DFT results

r2SCAN+D3(BJ) predicts that an atomically thin sheet of rhombohedral BeSiCTe in R3m (3 layers) has a calculated electronic band gap of 0.0 eV.

HSE06@PBE gives triclinic barium hafnium zirconium sulfide (Ba4Hf3ZrS12) in P-1 a calculated electronic band gap of 2.1 eV.

Measurements on TiS2 (C6, P-3m1) find an optical gap of 0.7 eV (298 K, Ti1+xS2, x near 0). PBE predicts that tetragonal titanium disulphide in I-42d has a calculated electronic band gap of 1.4 eV.

Experiment gives Al2Cu (Al2Cu type, I4/mcm) a band gap of 0 eV (a metal, no gap). PBEsol+D3 gives fluorite-type Al2Cu a calculated electronic band gap of 0.0 eV.

r2SCAN+D3(BJ) predicts that monoclinic ZrSn3Se7S in Cm has a calculated electronic band gap of 0.5 eV.

Measurements on bulk PdSb (B8_1, P63/mmc) find a band gap of 0 eV (a metal, no gap). PBEsol gives the (11-20) surface of sudburyite (palladium monoantimonide) in P63/mmc (4.1 Å film) a calculated electronic band gap of 0.0 eV.

r2SCAN gives the (010) surface of ScTaO4 in P-1 (15.3 Å film) a calculated electronic band gap of 2.9 eV.

HSE06@PBE gives the (100) surface of HfZrO4 in Pmmn (7.1 Å film) a calculated electronic band gap of 5.4 eV.

Experimentally, bulk Ta2O5 (orthorhombic) has a band gap of 4.1 eV. PBE gives the (010) surface of orthorhombic tantalum(V) oxide in Cmmm (19.7 Å film) a calculated electronic band gap of 1.0 eV.

LDA gives an atomically thin sheet of rhombohedral WSTe in R3m (2 layers) a calculated electronic band gap of 0.0 eV.

In experiments on FeTe2 (marcasite, Pnnm), the band gap is 0.92 eV (polycrystal, thermal gap, from data above 600 K). r2SCAN predicts that pyrite-type iron ditelluride has a calculated electronic band gap of 0.0 eV.

When KYS2 (R-3m) is measured, the band gap is 4.01 eV (doped, band edge in photoluminescence excitation). HSE06@PBE gives the (11-20) surface of KYS2 in R-3m (6.1 Å film) a calculated electronic band gap of 3.0 eV.

When bulk Ga2PAs (alloy, F-43m) is measured, the band gap is 2.0 eV (300 K). HSEsol gives the (11-20) surface of CuPt-ordered Ga2PAs in R3m (7.8 Å film) a calculated electronic band gap of 1.7 eV.

PBEsol predicts that InAlSb2 in P3m1 has a calculated electronic band gap of 0.4 eV.

PBEsol0 gives rhombohedral scandium aluminum bismuth oxide (ScAl2BiO6) in R3 a calculated electronic band gap of 4.9 eV.

HSE06@PBE gives SnSi3C4 in R3m a calculated electronic band gap of 1.4 eV.

r2SCAN gives tetragonal Rb2SiBrI5 in I4mm a calculated electronic band gap of 0.5 eV.

Experiment gives In0.5Al0.5P (zincblende random alloy, F-43m) a smallest direct gap of 2.6 eV (film, low-temperature optical absorption). GW (G₀W₀@PBE) gives tetragonal aluminum indium phosphide (AlInP2) in P-4m2 a calculated electronic band gap of 2.1 eV.

PBEsol+D3(BJ) predicts that monoclinic Bi3SbS2Te4 in Cm has a calculated electronic band gap of 0.3 eV.

PBEsol predicts that the (100) surface of CoCuAl2 in Pmn21 (8.3 Å film) has a calculated electronic band gap of 0.0 eV.

Experiment gives bulk HgSe (F-43m) a band gap of 0.0 eV (zero-gap material). HSE06 predicts that the (110) surface of zinc-blende mercury(II) selenide (6.6 Å film) has a calculated electronic band gap of 1.4 eV.

Experiment gives bulk VSi2 (P6222) a band gap of 0 eV (a metal, no gap). PBEsol gives the (0001) surface of C40 vanadium disilicide (6.3 Å film) a calculated electronic band gap of 0.0 eV.

HSEsol gives an atomically thin sheet of rhombohedral SnSb2Te4 in R-3m (2 layers) a calculated electronic band gap of 0.5 eV.

LDA (VWN) gives orthorhombic cadmium aluminum indium oxide (CdAlInO4) in Imma a calculated electronic band gap of 1.3 eV.

Experimentally, ZnTe (P63mc) has a band gap of 2.3 eV (nanostructure, micro-photoluminescence of single nanowires at room temperature). PBE+D3(BJ) predicts that the (10-10) surface of wurtzite ZnTe in P63mc (11.1 Å film) has a calculated electronic band gap of 2.0 eV.

HSE06@PBE predicts that the (110) surface of orthorhombic tin platinum selenide (SnPtSe4) in Imma (10.9 Å film) has a calculated electronic band gap of 0.9 eV.

PBEsol gives the (110) surface of CoSbO4 in Imma (6.3 Å film) (remark: doubtful) a calculated electronic band gap of 0.5 eV.

HSE06@PBE gives the (10-10) surface of CsTlI2 in P-3m1 (13.5 Å film) a calculated electronic band gap of 3.6 eV.

When bulk Ca (fcc, Fm-3m) is measured, the band gap is 0 eV (a metal, no gap). PBE predicts that the (110) surface of alpha-calcium metal (5.9 Å film) has a calculated electronic band gap of 0.0 eV.

r2SCAN gives the (010) surface of VCrAs2 in Pmc21 (6.2 Å film) a calculated electronic band gap of 0.0 eV.

As measured, WSSe (P3m1) has an optical gap of 1.84 eV (film, 1 layer, photoluminescence band centre). HSE06@PBE gives WSSe in P3m1 a calculated electronic band gap of 0.9 eV.

PBEsol predicts that the (010) surface of orthorhombic SnGeN2 in Ima2 (7.7 Å film) has a calculated electronic band gap of 1.2 eV.